Computed values

We ran r2SCAN meta-GGA on ordered ZnS0.75Te0.125Se0.125 (space group No. 6) and found that its average electron effective mass is 0.18 m₀.

When Lu3Te2SeH3 (space group R32) is calculated with SCAN+rVV10 (remark: doubtful), the average electron effective mass is 0.31 m₀.

When zinc-blende CdSe (space group F-43m) is calculated with r²SCAN+D3(BJ)-ATM, the average electron effective mass is 0.10 m₀. Measurements on CdSe (F-43m) find an electron mass of 0.119 m_e (film, doped, 10.5 nm, 4.2 K, cyclotron resonance).

We ran rSCAN on RhAsP (space group No. 4) and found that its average electron effective mass is 1.60 m₀.

When a sheet of alpha-ZrNCl (space group Pmmn) (1 layer) is calculated with r²SCAN+rVV10, the average electron effective mass is 0.37 m₀.

When CaSrBa4O6 (space group No. 12) is calculated with r2SCAN meta-GGA, the average electron effective mass is 0.52 m₀.

We ran DFT-LDA on CdPb5S6 (space group No. 164) (remark: doubtful) and found that its average electron effective mass is 0.24 m₀.

When Zn2CdRb2S4 (space group No. 12) is calculated with r2SCAN meta-GGA, the average electron effective mass is 0.27 m₀.